DFT results

Calculations on LaY2Cu in P4mm with r²SCAN yield a saturation magnetic polarisation J$_s$ of 0.16 T and a Fermi-level spin polarization of -3 %.
With r²SCAN, we obtain for Y$_4$ZnTe in Pnma a saturation magnetic polarisation J$_s$ of 0.014 T and a Fermi-level spin polarization of -15 %.
With r²SCAN, we obtain for Sr6Rh2Sn in Immm a saturation magnetic polarisation J$_s$ of 0.044 T and a Fermi-level spin polarization of -43 %.
With r²SCAN, we obtain for Co$_5$Ir$_4$ in I4/mmm a saturation magnetic polarisation J$_s$ of 1.04 T and a Fermi-level spin polarization of -30 %.
Calculations on Ag$_2$Ni$_2$AsO$_6$ in C2/m with r2SCAN+U yield a saturation magnetic polarisation J$_s$ of 0.26 T and a Fermi-level spin polarization of 100 %.
With r²SCAN, we obtain for Hf$_2$Co$_3$Ir in R$\bar{3}$m a saturation magnetic polarisation J$_s$ of 0.54 T and a Fermi-level spin polarization of -37 %.
Calculations on CsInNpF$_6$ in P312 with r2SCAN+U yield a saturation magnetic polarisation J$_s$ of 0.16 T.
With r2SCAN+U, we obtain for ZnMn2GeO6 in R3 a saturation magnetic polarisation J$_s$ of 0.92 T.
Calculations on Ag$_2$HgAuF$_8$ in P$\bar{1}$ with r²SCAN yield a saturation magnetic polarisation J$_s$ of 0.066 T and a Fermi-level spin polarization of -100 %.
Calculations on Cs$_4$LiMn$_3$Br$_{12}$ in Im$\bar{3}$m with r2SCAN+U+rVV10 yield a saturation magnetic polarisation J$_s$ of 0.27 T and a Fermi-level spin polarization of 100 %.
With r2SCAN+U, we obtain for Ba2La2NiW2O12 in R-3m a saturation magnetic polarisation J$_s$ of 0.092 T. Measurements on Ba2La2NiW2O12 (R-3) find a saturation moment per atom of 0.1053 μB (powder, 2 K, DC magnetisation).
Calculations on Y$_3$InGe in Fmm2 with r²SCAN yield a saturation magnetic polarisation J$_s$ of 0.025 T and a Fermi-level spin polarization of 10 %.